Computed values

compound	symmetry	measured	theory	remark	result
Sr2BiNbO6	P1	-	DFT (r2SCAN)	-	computed Eg^dir 3.65 eV
rhombohedral Li₈Si₃Zn₅	#160	-	r2SCAN+rVV10	-	formation enthalpy -0.2 eV/atom
orthorhombic BC₂N	#38	-	r2SCAN+rVV10	-	total magnetic moment per atom 0.0 μB per atom
K2Li2SiSe4	C222	-	DFT (r2SCAN)	-	cell volume per atom 25 Å³ per atom
tetragonal CaCdO₂	#123	-	DFT (r2SCAN)	-	computed Kane energy EP of the lowest direct interband transition 2.44 eV
tetragonal BaSe₂Tl	#121	-	r2SCAN+rVV10	without LO-TO splitting	maximum zone-center phonon frequency (no LO-TO splitting) 160 cm⁻¹
tetragonal silicon(IV) sulfide	-	SiS2 (Ibam): density = 2020 kg/m³ (298 K), cohesive energy = 4.21 eV per atom (heats of formation)	r2SCAN+rVV10	-	density 2.35 g cm⁻³; ΔE vs. competing phases 7 meV atom⁻¹; E_coh per atom 4.40 eV/atom
AgTe2	P-3m1	-	r2SCAN+rVV10	-	cell volume per atom 27 Å³ per atom
hexagonal lanthanum monobromide	#187	-	r2SCAN+rVV10	-	computed bandgap 0.0 eV
rhombohedral Li₄S₂SrTe	#166	-	hybrid DFT (HSE06)	-	computed bandgap 2.9 eV
tetragonal BaFeLaO₄	#107	-	DFT (r2SCAN)	-	cell volume per atom 15 Å³ per atom
tetragonal AlGe₂Ho₂	#127	-	PBEsol, at 300 K with vibrations	-	finite-temperature volume V at 300 K (DFT-PBEsol, vibrations included) 20.39 Å³ per atom
K2ZnGeS4	I-4	-	DFT (r2SCAN)	-	static k value 10
monoclinic BaF₁₂Pb₃	#8	-	r2SCAN+rVV10	-	cell volume per atom 14 Å³ per atom
orthorhombic B₂Na₃O₆Y	#62	B2Na3O6Y (P21/c): volume = 12.17 Å³/atom (diffraction)	DFT (r2SCAN)	-	cell volume per atom 12 Å³ per atom
rhombohedral NaO₆SbSr₃	#167	-	DFT (r2SCAN)	-	total magnetic moment per atom 0.0 μB per atom